Calculated properties

[DFT-LDA] auricupride (Cu3Au): E_f = 0.0 eV per atom; vs measured: formation enthalpy -29 kJ/mol (320 K)